First-principles data

| compound | symmetry | case | functional | remark | result | expt. |
|---|---|---|---|---|---|---|
| ordered Mg0.8Zn0.2O | I4/m | - | PBE | - | formation energy per atom -2.45 eV/atom | - |
| MgAl2TiO6 | P4/mmm | - | rigid-ion Morse (force field) | - | lowest Γ-point phonon frequency excluding acoustic modes (imaginary reported as negative) -247.2 cm-1 | - |
| ordered GaP0.5As0.5 | P3m1 | - | PBEsol+D3(BJ) | - | θD from elastic constants 371.6 K | - |
| zinc-blende AgI | - | (001) in-plane biaxial strain of -1.5% | PBE | without LO-TO splitting | highest-frequency Γ mode without LO–TO splitting 94 cm-1 | AgI (P63mc): highest zone-centre phonon = 112 cm⁻¹ (nanostructure, Raman scattering) |
| ordered Sn0.75Si0.25O2 | R-3 | (0001) in-plane biaxial strain of +0.8% | PBEsol | - | hole effective mass (harmonic mean over directions) 2.130 m_e; strain energy 1.890 meV atom⁻¹; half-trace of the in-plane stress tensor (compression negative) 4.076 GPa | - |
| Al3 As1 Sb2 | P3m1 | - | PET-OMAD-S (machine-learned potential) | - | bulk modulus 54 GPa | - |
| ordered ZnSe0.2Te0.8 | R3m | - | LDA | - | calculated bandgap 0.82 eV | - |
| W2VN3 | C2/m | - | r2SCAN | - | D(E) averaged from about 0.4 eV below to about 0.4 eV above EF 0.496 states/eV per atom; maximum local spin moment 1.906 μ_B | - |
| 2H-Ag | - | biaxially strained by +1.5% in the (11-20) plane, cell otherwise fixed | rVV10 | - | D(E) averaged from about 0.2 eV below to about 0.2 eV above EF 0.295 states/eV per atom; mean Fermi velocity ⟨vF⟩ 13.31 10⁵ m/s; strain energy 5.062 meV atom⁻¹; half-trace of the in-plane stress tensor (compression negative) 2.842 GPa | - |
| S1 Se5 W3 | - | 2D slab, biaxial strain ε∥ = +1% | GFN1-xTB (tight binding) | - | calculated bandgap 1.92 eV | - |
| ruthenium tantalum niobium oxide RuTaNbO6 | C2/m | - | PBEsol | doubtful | D(E) averaged from about 0.4 eV below to about 0.4 eV above EF 0.391 states/eV per atom | - |
| ordered SnS1.5Se0.5 | P3m1 | - | PBE+D3(BJ) | - | a-axis lattice constant 3.708 angstrom; cell parameter along the c axis 11.78 angstrom; density 4.887 g/cm3; mean nearest-neighbour (NN) spacing 2.611 angstrom | - |
| Hf1 Se2 Te2 Ti1 | P3m1 | - | PBE+D3(BJ) | - | formation energy per atom -0.98 eV/atom | - |
| Cs2RbI3 | I4/mmm | - | SevenNet-l3i5 (machine-learned potential) | - | stiffness matrix element C44 0.82 GPa | - |
| BaCaTi2O6 | P4/mmm | - | PBEsol | - | formation energy per atom -3.24 eV/atom | - |
| Ga2 Sb4 Te9 | - | 2D slab | HSEsol | doubtful: the step to a band edge, which was taken from another method's bands, may not hold here | IP 4.93 eV | - |
| MnFePtNi intermetallic | P4mm | biaxially strained by +3% in the (100) plane, cell otherwise fixed | LDA | - | D(E) averaged from about 0.4 eV below to about 0.4 eV above EF 0.977 states/eV per atom; maximum local spin moment 3.058 μ_B; strain energy 32.76 meV atom⁻¹; half-trace of the in-plane stress tensor (compression negative) 13.71 GPa | - |
| WNbSi2 | Pmc21 | - | MACE-MPA-0 (machine-learned potential) | without LO-TO splitting | highest-frequency Γ mode without LO–TO splitting 389 cm-1 | - |
| lead silicide PbSi | Pm-3m | - | RPBE | - | D(E) averaged from about 0.2 eV below to about 0.2 eV above EF 0.603 states/eV per atom; mean Fermi velocity ⟨vF⟩ 12.21 10⁵ m/s | - |
| scandium nitride ScN | P63mc | at the lattice parameters of InN | PET-OMAD-S (machine-learned potential) | - | bulk modulus 98 GPa | ScN (Fm-3m): bulk modulus = 221 GPa (powder, synchrotron XRD in a diamond anvil cell to 53.9 GPa) |
| NiPtTe2 | P-3m1 | - | PET-OMat-S (machine-learned potential) | - | VRH shear modulus G 25.57 GPa; VRH Young's modulus 70.84 GPa; stiffness matrix element C11 141.9 GPa; stiffness matrix element C12 89.09 GPa; stiffness matrix element C13 75.01 GPa; stiffness matrix element C33 164.8 GPa | - |
| palladium nickel silicide PdNi3Si4 | Pm | +3.6% [001] uniaxial strain, lateral dimensions fixed | r2SCAN | - | D(E) averaged from about 0.2 eV below to about 0.2 eV above EF 0.317 states/eV per atom; tension-positive uniaxial stress 8.431 GPa | - |
| ZrGeSiO6 | P2 | - | HSE06@PBE | - | calculated direct gap Eg,dir 6.492 eV | - |
| BP | P-6m2 | - | LDA | - | formation energy per atom 0.03 eV/atom | BP (phase not stated): formation enthalpy = -27.6 kcal/mol (298 K, crystalline, fluorine bomb calorimetry) |